DFT results

Experiment gives InN (F-43m) a highest zone-centre phonon of 457 cm⁻¹ (film, Raman scattering). RPBE predicts that rocksalt InN (space group Fm-3m, cubic) (+1.6% biaxial strain in the (001) plane) (remark: without LO-TO splitting) has a highest Γ-point phonon frequency of 284 cm-1.
MACE-MPA-0 (machine-learned potential) predicts that BaSrZrGeO6 (space group F-43m, cubic) (remark: without LO-TO splitting) has a highest Γ-point phonon frequency of 719 cm-1.
PET-OMat-S (machine-learned potential) predicts that HfTiN2 (space group P4/mmm, tetragonal) (-1.5% biaxial strain in the (001) plane) (remark: without LO-TO splitting) has a highest Γ-point phonon frequency of 572 cm-1.
GGA-PBEsol gives Cd2STe (space group P3m1) (remark: without LO-TO splitting) a highest Γ-point phonon frequency of 257 cm-1.